Simulation summary

crystal, symmetry, measured, theory, atomic volume [Å^3/atom]
Pd2AuSn4, C2/m, -, r2SCAN, 22.0
As1 Cd6 K3 P5 Rb3, "P31m, trigonal", -, PBEsol, 28.4
ordered Mo0.5W0.5Pt2, "C2/m, monoclinic", -, PBEsol, 14.9
Ga2 Sr5, "C2/c, monoclinic", -, r²SCAN+D3(BJ), 39.7
InSbSe3, P3m1, -, HSE06+D3, 26.6
As1 F5 O1 Rb2, "I4mm, tetragonal", -, HSE06, 18.2
layered perovskite Sr2MoO4, I4/mmm, -, PBEsol, 13.7
MoCo3SiGe3, P1, -, PET-OMat-S (machine-learned potential), 13.2
Ag6 Ca2 Zn1, "P-3m1, trigonal", -, r2SCAN, 20.5
Hf5 Rh4 Zn1, "P4/mmm, tetragonal", -, MACE-MPA-0 (machine-learned potential), 17.6
Co4 Mo4 Rh7 Ru1, "Fmm2, orthorhombic", -, PET-OMat-S (machine-learned potential), 13.5
Au2 Ni3 Sn2, "R-3m, rhombohedral", -, MACE-MPA-0 (machine-learned potential), 16.3
Sc2ZnAl, P4/mmm, -, PET-MAD-S 1.6 (machine-learned potential), 18.9
Ag4 Al1 Sc5, "P4/mmm, tetragonal", -, PBEsol, 19.3
C2 Hf2 Si1 Zr2, "Cmcm, orthorhombic", -, PBEsol, 15.4
ordered Hf0.5Zr0.5N, "C2/m, monoclinic", -, r2SCAN, 11.8
perovskite CaTiO3, "Pnma, orthorhombic", "volume 11.18 Å³/atom (298 K, diffraction)", rigid-ion Morse (force field), 11.2
ordered In0.75Ga0.25As0.5Sb0.5, "Amm2, orthorhombic", -, r2SCAN, 30.3
Ge1 Rh7, "Pmm2, orthorhombic", -, PBEsol, 13.7
Hf1 N2 O1 Zr1, "I4mm, tetragonal", -, PBEsol, 17.3
Ga1 Pt2 Sc3, "Immm, orthorhombic", -, r2SCAN, 18.8
Zr3TiO8, Immm, -, LDA, 11.9
Ga3 Ni1 Rh2, "P4/mmm, tetragonal", -, PBEsol, 12.9
C5 Ta4 Zr1, "I4/mmm, tetragonal", -, PET-OMAD-S (machine-learned potential), 11.2
ordered CSi0.5Ge2.5, "Pm, monoclinic", -, GFN1-xTB (tight binding), 17.8
Au1 Br2 Cl1 K4, "P2/m, monoclinic", -, r2SCAN, 35.1
C1 Mo1 N2 Nb3, "Immm, orthorhombic", -, r2SCAN, 11.8
Al4 O12 Ti2 Zr1, "R-3, rhombohedral", -, PBEsol, 9.8
Ca1 Sn2 Zn2, "I4/mmm, tetragonal", -, PET-OMAD-S (machine-learned potential), 22.7
zircon DyVO4, -, volume 13.42 Å³/atom (diffraction), r2SCAN, 13.4
Ge3 Ni1 Ru3 Zr2, "Amm2, orthorhombic", -, PET-OMat-S (machine-learned potential), 15.8
Cl4 Cs2 Yb1, "I4/mmm, tetragonal", -, r2SCAN, 35.8